Relaxed structures from a DFT study of Cu on Si's site in Si2CN4 (Aea2)

They can include metastable forms and reference structures, such as a clean host or a free molecule. Learned potentials proposed many of the starting structures, and made any amorphous part.

A periodic cell (C12CuN48Si23, charge -2, atomic moments summing to 0.9 μB), relaxed in r2SCAN with forces of up to 0.21 eV/Å left:
84
Lattice="10.9346 0 0 5.4673 -6.963 -7.2743 5.4673 6.963 -7.2743" pbc="T T T"
C 16.365 0.069 -14.345
N 19.35 -1.176 -11.922
N 13.764 -1.123 -11.909
C 19.153 0.013 -11.937
N 18.943 1.2 -11.888
C 13.64 0.074 -11.812
N 13.519 1.262 -11.64
Si 7.653 -4.154 -9.765
Si 13.155 -4.097 -9.716
Si 10.388 -2.809 -9.727
Si 15.9 -2.845 -9.73
Si 16.942 2.806 -9.731
Si 11.467 2.864 -9.714
Si 8.706 4.147 -9.694
Si 14.242 4.185 -9.671
N 10.71 -1.153 -9.526
C 10.914 0.036 -9.503
C 16.402 -0.012 -9.489
N 16.561 1.186 -9.506
N 16.236 -1.199 -9.413
N 11.108 1.227 -9.425
N 17.065 -3.877 -9.19
N 11.64 -3.726 -8.965
N 8.894 -3.207 -8.975
N 14.363 -3.144 -8.978
N 7.518 3.129 -8.958
N 12.981 3.234 -8.961
N 10.235 3.815 -8.955
N 15.747 3.76 -8.943
Cu 5.892 -4.231 -7.25
Si 11.486 -4.072 -7.284
Si 8.725 -2.868 -7.282
Si 14.21 -2.734 -7.301
Si 7.7 2.759 -7.283
Si 13.116 2.861 -7.289
Si 15.939 4.038 -7.253
Si 10.374 4.198 -7.289
N 5.739 -6.058 -7.222
N 13.528 -1.165 -7.219
N 8.326 -1.213 -7.109
C 8.29 -0.014 -7.096
C 13.506 0.035 -7.133
N 10.718 5.839 -7.055
N 11.077 -5.702 -7.031
N 8.279 1.197 -7.028
N 13.456 1.236 -7
C 5.654 6.704 -7.026
N 5.574 5.5 -6.742
N 13.014 -3.765 -6.552
N 8.846 3.84 -6.562
N 14.378 3.77 -6.565
N 7.657 -3.834 -6.466
N 10.303 -3.071 -6.545
N 15.675 -2.87 -6.499
N 6.146 2.926 -6.548
N 11.612 3.259 -6.544
Si 13.147 -4.121 -4.878
Si 10.414 -2.754 -4.854
Si 11.46 2.904 -4.858
Si 8.712 4.227 -4.888
Si 14.245 4.151 -4.901
Si 7.687 -4.09 -4.84
Si 4.919 -2.756 -4.845
Si 6.033 2.779 -4.84
N 11.035 1.27 -4.66
N 10.816 -1.131 -4.563
C 10.929 0.071 -4.637
C 5.473 0.008 -4.399
N 5.727 1.186 -4.403
N 5.223 -1.165 -4.301
N 13.023 3.193 -4.19
N 10.236 3.908 -4.171
N 11.63 -3.753 -4.125
N 6.153 -3.729 -4.101
N 3.411 -3.186 -4.083
N 8.911 -3.098 -4.071
N 7.537 3.22 -4.121
N 4.806 3.768 -4.129
N 2.708 1.182 -2.362
C 2.742 -0.014 -2.253
C 8.247 0.04 -2.151
N 8.017 1.221 -2.192
N 2.79 -1.218 -2.108
N 8.465 -1.145 -2.053

A periodic cell (C12CuN48Si23, charge +2, net moment 1 μB), relaxed in HSE06 with forces of up to 0.21 eV/Å left:
84
Lattice="10.9346 0 0 5.4673 -6.963 -7.2743 5.4673 6.963 -7.2743" pbc="T T T"
C 16.433 -0.043 -14.302
C 21.476 0.039 -14.263
N 13.243 1.086 -12.249
C 13.643 -0.04 -12.036
C 19.224 0.045 -11.951
N 19.217 1.25 -12.016
N 19.286 -1.149 -11.877
N 14.015 -1.155 -11.817
Si 14.154 4.057 -9.76
Si 13.168 -4.219 -9.706
Si 7.904 -4.132 -9.716
Si 10.55 -2.757 -9.739
Si 16.938 2.729 -9.688
Si 11.412 2.841 -9.721
Si 15.907 -2.902 -9.591
Si 8.694 4.174 -9.638
C 11.007 0.024 -9.513
N 10.991 1.219 -9.529
N 11.025 -1.175 -9.448
C 16.494 -0.115 -9.394
N 16.643 1.072 -9.435
N 16.353 -1.311 -9.303
N 11.659 -3.829 -8.966
N 9.008 -3.039 -9.011
N 12.934 3.146 -8.964
N 15.673 3.692 -8.98
N 14.409 -3.314 -8.891
N 7.489 3.175 -8.916
N 10.227 3.806 -8.925
N 17.339 -3.793 -8.774
N 6.462 -4.065 -7.482
Si 8.841 -2.675 -7.369
Si 11.435 -4.196 -7.296
Si 14.104 -2.796 -7.265
Si 13.124 2.798 -7.28
Si 15.821 4.064 -7.321
N 13.659 -1.181 -7.192
Si 7.681 2.863 -7.241
Si 10.442 4.124 -7.242
N 16.057 5.861 -7.161
C 13.628 0.013 -7.123
N 11.038 -5.808 -7.034
C 8.154 0.035 -6.971
N 7.974 1.211 -6.953
N 13.598 1.207 -7.02
N 10.896 5.725 -6.965
N 8.323 -1.162 -6.934
N 7.477 -3.767 -6.767
Cu 15.831 -5.021 -6.685
N 12.904 -3.78 -6.516
N 10.212 -3.219 -6.541
N 11.626 3.108 -6.488
N 6.174 3.29 -6.514
N 8.927 3.786 -6.476
N 14.332 3.81 -6.531
N 15.517 -3.155 -6.412
Si 7.567 -4.216 -4.913
Si 10.383 -2.904 -4.853
Si 13.137 -4.119 -4.844
Si 4.844 -2.728 -4.808
Si 11.515 2.723 -4.81
Si 6.019 2.872 -4.847
Si 8.814 4.129 -4.788
Si 14.206 4.182 -4.848
N 10.7 -1.266 -4.569
C 10.974 -0.096 -4.573
C 5.44 0.067 -4.611
N 5.632 1.25 -4.635
N 5.251 -1.115 -4.544
N 11.249 1.075 -4.522
N 6.098 -3.758 -4.151
N 8.838 -3.328 -4.169
N 11.595 -3.885 -4.094
N 7.538 3.211 -4.085
N 13.024 3.18 -4.069
N 4.811 3.862 -4.127
N 3.347 -3.106 -4.031
N 10.304 3.664 -3.993
N 8.363 -1.267 -2.285
C 8.204 -0.08 -2.285
N 8.064 1.111 -2.226
C 2.824 0.033 -2.101
N 2.796 1.24 -2.098
N 2.851 -1.159 -2.036

A periodic cell (C12CuN48Si23, charge +1), relaxed in HSE06 with forces of up to 0.12 eV/Å left:
84
Lattice="10.9346 0 0 5.4673 -6.963 -7.2743 5.4673 6.963 -7.2743" pbc="T T T"
C 16.419 -0.033 -14.312
C 21.35 0.003 -14.2
N 13.265 1.103 -12.237
C 13.649 -0.026 -12.03
N 19.282 -1.183 -11.888
C 19.13 0.008 -11.87
N 14.015 -1.145 -11.809
N 18.991 1.197 -11.809
Si 14.148 4.057 -9.755
Si 13.182 -4.21 -9.703
Si 7.907 -4.119 -9.712
Si 10.564 -2.758 -9.75
Si 16.928 2.747 -9.683
Si 11.415 2.85 -9.733
Si 15.931 -2.909 -9.562
Si 8.698 4.176 -9.645
N 11.037 -1.167 -9.495
C 11.008 0.032 -9.545
N 10.982 1.228 -9.544
C 16.473 -0.095 -9.387
N 16.623 1.096 -9.416
N 16.328 -1.288 -9.311
N 11.673 -3.815 -8.96
N 9.029 -3.03 -9.018
N 12.935 3.133 -8.961
N 15.664 3.702 -8.973
N 14.414 -3.314 -8.894
N 7.483 3.197 -8.913
N 10.231 3.809 -8.925
N 17.376 -3.757 -8.786
N 6.515 -4.096 -7.479
Si 8.859 -2.653 -7.38
Si 11.442 -4.189 -7.29
Si 13.12 2.765 -7.277
Si 15.815 4.074 -7.311
Si 14.125 -2.836 -7.245
N 13.584 -1.227 -7.222
Si 7.687 2.891 -7.241
Si 10.445 4.132 -7.243
N 10.996 -5.797 -7.053
C 13.568 -0.036 -7.137
N 16.02 5.829 -7.131
N 8.367 -1.126 -6.962
C 8.192 0.069 -6.99
N 8.011 1.244 -6.96
N 13.545 1.163 -7.021
N 10.904 5.734 -6.97
N 7.515 -3.731 -6.776
Cu 15.865 -5.146 -6.729
N 12.912 -3.826 -6.499
N 10.231 -3.191 -6.54
N 11.623 3.113 -6.487
N 6.175 3.281 -6.518
N 8.932 3.812 -6.467
N 14.334 3.759 -6.526
N 15.535 -3.142 -6.428
Si 7.562 -4.199 -4.932
Si 6.028 2.855 -4.854
Si 14.214 4.163 -4.853
Si 13.118 -4.144 -4.821
Si 10.373 -2.88 -4.848
Si 4.83 -2.748 -4.841
Si 11.518 2.741 -4.804
Si 8.821 4.143 -4.773
N 10.665 -1.238 -4.563
C 10.951 -0.072 -4.566
C 5.434 0.051 -4.604
N 5.658 1.231 -4.649
N 5.213 -1.122 -4.512
N 11.234 1.096 -4.517
N 8.831 -3.312 -4.171
N 11.581 -3.841 -4.082
N 6.109 -3.733 -4.149
N 7.544 3.21 -4.086
N 13.032 3.168 -4.072
N 4.821 3.839 -4.129
N 3.351 -3.143 -4.028
N 10.317 3.686 -3.985
N 8.335 -1.271 -2.281
C 8.182 -0.082 -2.291
N 8.035 1.106 -2.253
N 2.86 -1.152 -2.063
C 2.847 0.042 -2.122
N 2.839 1.249 -2.117

A periodic cell (C12CuN48Si23, net moment 3 μB), relaxed in HSE06 with forces of up to 0.11 eV/Å left:
84
Lattice="10.9346 0 0 5.4673 -6.963 -7.2743 5.4673 6.963 -7.2743" pbc="T T T"
C 16.395 0.012 -14.336
C 10.785 -0.108 -14.131
N 13.84 -1.168 -11.924
N 19.363 -1.172 -11.898
C 13.671 0.017 -11.874
C 19.129 0.005 -11.902
N 18.893 1.177 -11.856
N 13.496 1.2 -11.774
Si 7.722 -4.166 -9.741
Si 13.16 -4.126 -9.704
Si 10.424 -2.799 -9.715
Si 15.883 -2.813 -9.713
Si 11.471 2.843 -9.714
Si 16.943 2.799 -9.72
Si 8.719 4.127 -9.693
Si 14.214 4.166 -9.693
N 10.765 -1.165 -9.468
C 10.94 0.022 -9.489
C 16.431 -0.016 -9.475
N 11.113 1.208 -9.46
N 16.546 1.175 -9.479
N 16.31 -1.209 -9.426
N 11.644 -3.76 -8.958
N 17.123 -3.806 -9.044
N 8.912 -3.186 -8.967
N 14.379 -3.168 -8.957
N 12.979 3.214 -8.954
N 10.243 3.791 -8.953
N 15.726 3.756 -8.955
N 7.515 3.137 -8.948
Cu 5.927 -4.316 -7.273
Si 11.487 -4.138 -7.285
Si 8.749 -2.832 -7.288
Si 14.196 -2.77 -7.28
Si 7.69 2.781 -7.276
Si 13.141 2.836 -7.285
Si 15.895 4.059 -7.284
Si 10.403 4.157 -7.283
N 13.626 -1.173 -7.138
C 13.59 0.022 -7.099
N 5.475 5.678 -7.065
N 11.094 -5.764 -7.045
N 8.319 -1.224 -7.025
C 8.199 -0.031 -7.046
N 8.082 1.161 -7.014
N 13.537 1.22 -7.019
N 10.758 5.789 -7.029
N 5.186 -5.895 -6.621
N 7.636 -3.876 -6.518
N 12.997 -3.786 -6.536
N 10.272 -3.163 -6.537
N 15.685 -2.957 -6.504
N 6.168 3.111 -6.523
N 11.632 3.201 -6.535
N 8.892 3.774 -6.538
N 14.374 3.796 -6.542
Si 13.141 -4.142 -4.861
Si 10.41 -2.798 -4.856
Si 11.483 2.838 -4.86
Si 8.742 4.161 -4.869
Si 14.23 4.158 -4.868
Si 7.681 -4.135 -4.828
Si 4.921 -2.775 -4.838
Si 6.023 2.802 -4.836
N 10.77 -1.163 -4.616
C 10.943 0.023 -4.63
N 11.113 1.21 -4.592
C 5.454 0.009 -4.503
N 5.682 1.185 -4.547
N 5.223 -1.161 -4.392
N 11.627 -3.763 -4.108
N 6.163 -3.741 -4.11
N 3.419 -3.205 -4.081
N 8.904 -3.155 -4.088
N 7.533 3.201 -4.104
N 13.016 3.183 -4.137
N 4.806 3.792 -4.116
N 10.258 3.809 -4.121
C 2.728 -0.028 -2.211
C 8.241 0.021 -2.181
N 2.626 1.168 -2.233
N 8.056 1.204 -2.183
N 2.824 -1.221 -2.136
N 8.436 -1.162 -2.124

A periodic cell (C12CuN48Si23, charge -1, net moment 2 μB), relaxed in HSE06 with forces of up to 0.16 eV/Å left:
84
Lattice="10.9346 0 0 5.4673 -6.963 -7.2743 5.4673 6.963 -7.2743" pbc="T T T"
C 16.391 0.017 -14.341
C 10.74 -0.066 -14.049
N 13.83 -1.165 -11.931
N 19.374 -1.175 -11.897
C 13.663 0.022 -11.865
C 19.122 -0.002 -11.892
N 18.848 1.162 -11.829
N 13.493 1.203 -11.743
Si 7.7 -4.155 -9.727
Si 13.17 -4.125 -9.706
Si 10.426 -2.809 -9.717
Si 15.92 -2.849 -9.692
Si 11.476 2.843 -9.717
Si 16.935 2.801 -9.713
Si 8.721 4.129 -9.692
Si 14.219 4.154 -9.702
N 10.78 -1.168 -9.485
C 10.945 0.019 -9.499
C 16.415 -0.016 -9.477
N 11.107 1.207 -9.461
N 16.54 1.179 -9.465
N 16.284 -1.205 -9.441
N 17.12 -3.852 -9.053
N 11.654 -3.758 -8.959
N 8.921 -3.184 -8.971
N 14.385 -3.175 -8.953
N 7.516 3.14 -8.952
N 12.985 3.203 -8.955
N 10.248 3.789 -8.954
N 15.725 3.766 -8.957
Si 11.483 -4.128 -7.285
Si 8.732 -2.852 -7.291
Si 14.204 -2.786 -7.279
Si 7.691 2.789 -7.279
Si 13.155 2.838 -7.283
Si 15.912 4.134 -7.286
Si 10.41 4.155 -7.284
Cu 5.911 -4.36 -7.242
N 11.078 -5.758 -7.053
N 13.638 -1.183 -7.122
C 8.207 -0.029 -7.055
C 13.595 0.013 -7.093
N 5.437 5.726 -7.056
N 8.331 -1.22 -7.037
N 8.089 1.166 -7.021
N 13.53 1.211 -7.021
N 10.764 5.791 -7.033
N 5.124 -5.875 -6.478
N 7.614 -3.878 -6.53
N 12.998 -3.797 -6.533
N 10.274 -3.15 -6.541
N 15.701 -2.964 -6.51
N 6.174 3.132 -6.534
N 11.642 3.209 -6.536
N 8.902 3.775 -6.534
N 14.387 3.793 -6.544
Si 13.139 -4.153 -4.856
Si 7.674 -4.135 -4.853
Si 10.41 -2.798 -4.859
Si 6.033 2.811 -4.853
Si 11.49 2.845 -4.857
Si 14.237 4.149 -4.872
Si 8.754 4.167 -4.862
Si 4.92 -2.783 -4.842
N 10.769 -1.163 -4.601
C 10.941 0.024 -4.636
N 5.701 1.182 -4.577
N 11.107 1.21 -4.624
C 5.452 0.01 -4.524
N 5.199 -1.155 -4.407
N 11.629 -3.76 -4.106
N 6.168 -3.73 -4.106
N 3.423 -3.219 -4.079
N 8.903 -3.162 -4.101
N 7.541 3.2 -4.107
N 13.023 3.179 -4.14
N 4.812 3.778 -4.117
N 10.269 3.815 -4.119
N 2.691 1.175 -2.266
N 8.4 -1.175 -2.153
C 2.76 -0.021 -2.228
C 8.229 0.012 -2.197
N 8.053 1.197 -2.196
N 2.833 -1.218 -2.146

A periodic cell (C12CuN48Si23, charge -2, net moment 1 μB), relaxed in HSE06 with forces of up to 0.11 eV/Å left:
84
Lattice="10.9346 0 0 5.4673 -6.963 -7.2743 5.4673 6.963 -7.2743" pbc="T T T"
C 21.521 -0.088 -14.349
C 16.419 0.029 -14.338
N 19.351 -1.183 -11.897
N 13.93 -1.12 -11.857
C 19.155 0 -11.899
C 13.664 0.053 -11.862
N 13.403 1.221 -11.81
N 18.939 1.177 -11.836
Si 7.722 -4.201 -9.742
Si 13.179 -4.12 -9.69
Si 15.966 -2.943 -9.677
Si 10.422 -2.805 -9.704
Si 16.938 2.74 -9.689
Si 11.476 2.863 -9.704
Si 14.239 4.15 -9.68
Si 8.704 4.119 -9.646
N 10.753 -1.152 -9.497
C 16.457 -0.095 -9.46
C 10.941 0.031 -9.498
N 16.558 1.108 -9.467
N 11.125 1.218 -9.454
N 16.354 -1.286 -9.408
N 17.131 -4.002 -9.14
N 8.926 -3.206 -8.961
N 11.665 -3.733 -8.942
N 14.417 -3.213 -8.933
N 7.519 3.095 -8.925
N 12.983 3.224 -8.937
N 15.732 3.715 -8.941
N 10.242 3.785 -8.924
Si 11.496 -4.105 -7.267
Si 8.734 -2.852 -7.278
Si 14.215 -2.769 -7.261
N 13.563 -1.173 -7.251
Si 13.161 2.844 -7.268
Si 15.939 4.14 -7.275
Si 10.416 4.167 -7.262
Cu 5.886 -4.332 -7.217
C 13.559 0.019 -7.152
Si 7.701 2.793 -7.241
N 15.729 -5.913 -7.108
N 11.103 -5.746 -7.051
N 8.44 -1.175 -7.111
C 8.283 0.005 -7.044
N 13.537 1.217 -7.022
N 5.49 5.696 -6.983
N 10.801 5.801 -7.032
N 8.146 1.197 -6.929
N 7.583 -3.761 -6.495
N 12.997 -3.77 -6.505
N 10.284 -3.143 -6.524
N 6.179 3.11 -6.517
N 11.643 3.208 -6.523
N 8.897 3.821 -6.518
N 14.4 3.797 -6.549
N 15.65 -2.889 -6.435
Si 7.649 -4.078 -4.863
Si 14.25 4.146 -4.88
Si 13.152 -4.144 -4.837
Si 10.422 -2.821 -4.838
Si 4.889 -2.725 -4.803
Si 6.045 2.828 -4.837
Si 11.509 2.832 -4.842
Si 8.77 4.2 -4.839
N 11.135 1.182 -4.664
N 10.813 -1.193 -4.554
C 10.974 -0.004 -4.628
N 5.731 1.198 -4.555
C 5.448 0.039 -4.441
N 5.168 -1.114 -4.268
N 13.059 3.154 -4.16
N 11.624 -3.813 -4.086
N 6.149 -3.69 -4.081
N 8.912 -3.165 -4.076
N 7.545 3.241 -4.086
N 4.818 3.791 -4.105
N 10.276 3.797 -4.119
N 3.4 -3.195 -4.032
N 2.819 1.145 -2.33
N 7.971 1.173 -2.266
C 2.801 -0.046 -2.211
C 8.241 0.009 -2.202
N 2.795 -1.242 -2.053
N 8.491 -1.164 -2.112

A periodic cell (C12CuN48Si23, charge -3), relaxed in HSE06 with forces of up to 0.11 eV/Å left:
84
Lattice="10.9346 0 0 5.4673 -6.963 -7.2743 5.4673 6.963 -7.2743" pbc="T T T"
C 16.391 0.052 -14.354
C 10.646 -0.158 -14.099
N 19.373 -1.191 -11.926
N 13.844 -1.123 -11.896
C 19.132 -0.016 -11.916
C 13.642 0.061 -11.826
N 18.851 1.146 -11.834
N 13.448 1.235 -11.691
Si 7.683 -4.194 -9.744
Si 13.182 -4.105 -9.702
Si 15.946 -2.915 -9.684
Si 10.41 -2.819 -9.719
Si 16.938 2.766 -9.708
Si 11.478 2.865 -9.726
Si 8.712 4.109 -9.675
Si 14.245 4.162 -9.68
N 10.725 -1.154 -9.546
C 16.437 -0.061 -9.478
C 10.929 0.028 -9.531
N 16.542 1.142 -9.48
N 11.125 1.213 -9.472
N 16.326 -1.248 -9.434
N 17.091 -3.98 -9.188
N 11.665 -3.732 -8.955
N 8.921 -3.223 -8.971
N 14.388 -3.163 -8.961
N 7.521 3.097 -8.941
N 12.983 3.227 -8.95
N 15.742 3.735 -8.942
N 10.241 3.779 -8.933
Si 11.511 -4.084 -7.274
Si 8.742 -2.886 -7.276
Si 14.215 -2.726 -7.279
N 13.426 -1.171 -7.32
Si 7.706 2.767 -7.262
Si 13.139 2.843 -7.28
Si 15.948 4.112 -7.262
Si 10.399 4.179 -7.276
Cu 5.871 -4.388 -7.219
C 13.46 0.016 -7.184
N 11.09 -5.724 -7.056
N 8.401 -1.202 -7.127
C 8.296 -0.017 -7.076
N 10.758 5.825 -7.061
N 8.217 1.185 -6.979
N 13.472 1.212 -7.014
N 5.557 5.611 -6.875
N 15.818 -5.987 -6.722
N 14.396 3.762 -6.558
N 7.674 -3.844 -6.492
N 13.024 -3.78 -6.523
N 10.327 -3.092 -6.537
N 15.638 -2.703 -6.465
N 6.172 3.026 -6.534
N 11.634 3.244 -6.525
N 8.881 3.82 -6.537
Si 13.155 -4.16 -4.856
Si 7.661 -4.091 -4.877
Si 14.256 4.131 -4.894
Si 8.75 4.214 -4.861
Si 10.422 -2.792 -4.844
Si 4.899 -2.722 -4.839
Si 6.052 2.79 -4.842
Si 11.49 2.867 -4.838
N 11.077 1.222 -4.679
C 10.948 0.032 -4.633
N 10.813 -1.16 -4.548
N 5.764 1.167 -4.508
C 5.456 0.014 -4.381
N 5.162 -1.131 -4.187
N 13.053 3.159 -4.176
N 11.635 -3.781 -4.102
N 6.164 -3.677 -4.094
N 3.42 -3.24 -4.052
N 8.918 -3.14 -4.074
N 7.55 3.227 -4.105
N 4.819 3.757 -4.119
N 10.262 3.852 -4.141
N 2.768 1.137 -2.36
C 2.774 -0.053 -2.248
C 8.253 0.023 -2.175
N 8.011 1.194 -2.235
N 2.792 -1.252 -2.106
N 8.475 -1.156 -2.086

A periodic cell (C12CuN48Si23, charge +3, net moment 2 μB), relaxed in HSE06 with forces of up to 0.54 eV/Å left:
84
Lattice="10.9346 0 0 5.4673 -6.963 -7.2743 5.4673 6.963 -7.2743" pbc="T T T"
C 16.365 0.065 -14.342
C 19.143 0.074 -11.911
N 18.859 1.234 -11.93
N 13.73 -1.241 -11.839
N 19.455 -1.086 -11.837
Si 13.186 2.561 -11.597
C 13.649 -0.124 -11.458
N 11.573 3 -11.351
N 13.555 1.03 -11.078
Si 7.691 -4.137 -9.762
Si 10.384 -2.899 -9.778
Si 16.89 2.837 -9.758
Si 13.137 -4.148 -9.716
Si 15.841 -2.774 -9.73
Si 8.701 4.164 -9.745
Si 14.146 4.192 -9.681
Si 11.379 2.774 -9.635
C 16.47 -0.011 -9.479
N 16.575 1.181 -9.514
N 16.372 -1.216 -9.406
N 10.993 1.066 -9.319
C 10.713 -0.059 -9.126
N 17.036 -3.907 -9.021
N 11.607 -3.778 -8.992
N 8.861 -3.16 -8.99
N 14.332 -3.128 -8.981
N 12.931 3.15 -8.978
N 7.458 3.232 -8.994
N 15.667 3.794 -8.974
N 10.394 -1.26 -8.913
N 10.186 3.758 -8.947
Si 9.266 -2.116 -7.692
Cu 16.218 -4.808 -7.504
C 16.196 -6.804 -7.436
Si 11.423 -4.097 -7.297
Si 14.18 -2.775 -7.285
Si 13.124 2.845 -7.274
Si 7.626 2.934 -7.318
Si 10.388 4.203 -7.288
Si 15.818 4.172 -7.326
N 16.11 5.976 -7.289
N 10.771 5.838 -7.09
N 10.986 -5.697 -6.993
N 8.154 -1.112 -6.987
N 13.931 -1.124 -7.046
C 8.03 0.105 -7.017
C 13.729 0.057 -7.032
N 13.525 1.241 -6.975
N 7.904 1.281 -7.002
N 8.114 -5.825 -6.912
N 12.919 -3.702 -6.561
N 10.208 -3.034 -6.596
N 11.601 3.22 -6.551
N 14.321 3.895 -6.563
N 15.613 -3.367 -6.506
N 6.134 3.323 -6.541
N 8.867 3.842 -6.548
N 7.946 -5.007 -6.202
Si 13.089 -4.083 -4.893
Si 4.954 -2.888 -4.888
Si 10.331 -2.734 -4.888
Si 5.977 2.776 -4.902
Si 11.465 2.861 -4.875
Si 8.7 4.088 -4.864
Si 14.19 4.241 -4.876
N 5.57 1.138 -4.751
N 5.433 -1.27 -4.673
C 5.499 -0.068 -4.73
N 10.554 -1.096 -4.59
C 10.854 0.068 -4.607
N 11.137 1.232 -4.574
N 11.563 -3.704 -4.151
N 4.795 3.817 -4.159
N 3.419 -3.177 -4.129
N 8.838 -3.19 -4.092
N 7.494 3.105 -4.132
N 12.97 3.281 -4.135
N 10.222 3.806 -4.122
N 2.597 1.205 -2.369
C 2.759 0.016 -2.325
N 2.922 -1.162 -2.201
C 8.16 0.018 -2.16
N 8.267 -1.175 -2.148
N 8.078 1.213 -2.094

A periodic cell (C12CuN48Si23, charge +1), relaxed in HSE06 with forces of up to 0.18 eV/Å left:
84
Lattice="10.9346 0 0 5.4673 -6.963 -7.2743 5.4673 6.963 -7.2743" pbc="T T T"
C 16.424 -0.032 -14.31
C 21.466 0.033 -14.262
N 13.215 1.104 -12.192
C 13.622 -0.018 -12.006
N 19.292 -1.168 -11.888
C 19.185 0.025 -11.921
N 19.121 1.227 -11.936
N 14.004 -1.138 -11.801
Si 14.147 4.058 -9.761
Si 7.869 -4.162 -9.724
Si 13.177 -4.204 -9.698
Si 10.52 -2.774 -9.724
Si 16.93 2.741 -9.687
Si 11.415 2.835 -9.721
Si 15.951 -2.912 -9.565
Si 8.691 4.167 -9.631
N 10.989 -1.181 -9.465
C 10.987 0.018 -9.514
N 10.988 1.215 -9.515
C 16.459 -0.093 -9.389
N 16.61 1.098 -9.428
N 16.311 -1.282 -9.301
N 11.663 -3.819 -8.958
N 8.988 -3.077 -9.002
N 12.936 3.138 -8.956
N 15.67 3.708 -8.977
N 14.423 -3.316 -8.885
N 7.483 3.174 -8.91
N 10.227 3.799 -8.922
N 17.329 -3.835 -8.84
N 6.5 -4.216 -7.521
Si 8.792 -2.709 -7.351
Si 11.423 -4.18 -7.287
Si 14.114 -2.819 -7.254
Si 13.119 2.788 -7.274
Si 15.819 4.064 -7.317
N 13.651 -1.199 -7.183
Si 7.688 2.872 -7.233
Si 10.436 4.133 -7.243
N 16.049 5.854 -7.155
C 13.613 -0.006 -7.115
N 11.013 -5.797 -7.04
N 8.416 -1.118 -7.009
C 8.205 0.064 -6.997
N 13.576 1.191 -7.011
N 10.905 5.734 -6.976
N 7.993 1.239 -6.93
Cu 15.882 -5.025 -6.726
N 7.488 -3.728 -6.716
N 12.902 -3.799 -6.508
N 10.219 -3.189 -6.539
N 11.619 3.117 -6.49
N 6.176 3.298 -6.511
N 8.924 3.815 -6.468
N 14.335 3.795 -6.532
N 15.51 -3.185 -6.398
Si 7.554 -4.176 -4.962
Si 10.37 -2.885 -4.853
Si 13.124 -4.123 -4.831
Si 4.84 -2.745 -4.809
Si 11.508 2.744 -4.806
Si 6.027 2.871 -4.845
Si 8.816 4.156 -4.774
Si 14.21 4.164 -4.849
N 10.683 -1.246 -4.552
N 5.215 -1.114 -4.552
C 10.954 -0.076 -4.569
C 5.436 0.063 -4.621
N 5.656 1.242 -4.648
N 11.223 1.096 -4.53
N 8.831 -3.314 -4.167
N 11.586 -3.858 -4.089
N 6.099 -3.742 -4.133
N 7.541 3.219 -4.079
N 13.03 3.165 -4.089
N 4.811 3.843 -4.118
N 3.343 -3.12 -4.022
N 10.31 3.697 -3.99
N 8.337 -1.267 -2.275
C 8.186 -0.078 -2.282
N 8.048 1.113 -2.231
N 2.87 1.215 -2.177
C 2.85 0.014 -2.127
N 2.836 -1.178 -2.016

A periodic cell (C12CuN48Si23, charge +3, net moment 2 μB), relaxed in DD-RSH-CAM with forces of up to 0.37 eV/Å left:
84
Lattice="10.9346 0 0 5.4673 -6.963 -7.2743 5.4673 6.963 -7.2743" pbc="T T T"
C 16.345 0.073 -14.352
N 18.89 1.217 -11.959
N 19.432 -1.103 -11.897
C 19.145 0.057 -11.948
N 13.782 -1.24 -11.785
Si 13.169 2.588 -11.581
C 13.656 -0.115 -11.474
N 11.567 3.038 -11.33
N 13.519 1.041 -11.145
Si 7.706 -4.128 -9.763
Si 10.406 -2.905 -9.78
Si 16.901 2.832 -9.752
Si 13.145 -4.159 -9.704
Si 15.833 -2.764 -9.72
Si 8.695 4.176 -9.734
Si 14.15 4.185 -9.672
Si 11.36 2.789 -9.626
C 16.47 -0.005 -9.498
N 16.619 1.173 -9.525
N 16.334 -1.197 -9.435
N 10.977 1.064 -9.329
C 10.72 -0.059 -9.147
N 17.048 -3.886 -9.015
N 11.624 -3.777 -8.979
N 8.887 -3.16 -8.993
N 14.352 -3.176 -8.952
N 12.914 3.166 -8.973
N 7.444 3.272 -8.971
N 15.654 3.75 -8.964
N 10.418 -1.263 -8.94
N 10.17 3.756 -8.922
Si 9.308 -2.107 -7.704
Cu 16.152 -4.814 -7.483
Si 11.439 -4.099 -7.286
Si 14.188 -2.769 -7.264
Si 13.097 2.833 -7.272
Si 7.632 2.945 -7.307
Si 15.814 4.093 -7.313
Si 10.373 4.215 -7.269
N 16.114 5.892 -7.276
N 13.849 -1.128 -7.088
C 13.662 0.045 -7.068
C 8.087 0.135 -7.051
N 10.73 5.856 -7.093
N 10.988 -5.699 -7.014
N 8.233 -1.07 -7.019
N 13.458 1.222 -7.019
N 7.94 1.298 -7.038
N 8.109 -5.691 -6.942
N 10.229 -3.029 -6.594
N 14.324 3.832 -6.552
N 12.931 -3.718 -6.549
N 15.635 -3.273 -6.509
N 11.595 3.245 -6.537
N 6.142 3.288 -6.521
N 8.862 3.846 -6.518
N 7.923 -4.919 -6.211
Si 13.097 -4.098 -4.884
Si 4.924 -2.875 -4.89
Si 10.345 -2.739 -4.885
Si 5.986 2.763 -4.883
Si 11.466 2.853 -4.871
Si 14.185 4.22 -4.88
Si 8.709 4.088 -4.836
C 5.479 -0.063 -4.698
N 5.607 1.131 -4.719
N 5.357 -1.248 -4.636
N 10.586 -1.104 -4.597
C 10.867 0.057 -4.626
N 11.134 1.218 -4.611
N 4.788 3.798 -4.154
N 11.572 -3.71 -4.143
N 3.413 -3.198 -4.101
N 8.853 -3.199 -4.076
N 7.492 3.123 -4.11
N 12.965 3.279 -4.127
N 10.223 3.772 -4.097
N 2.569 1.207 -2.357
C 2.757 0.027 -2.329
N 2.936 -1.141 -2.233
C 8.183 0.01 -2.167
N 8.316 -1.173 -2.15
N 8.083 1.196 -2.108
C 10.721 0.063 -0.141
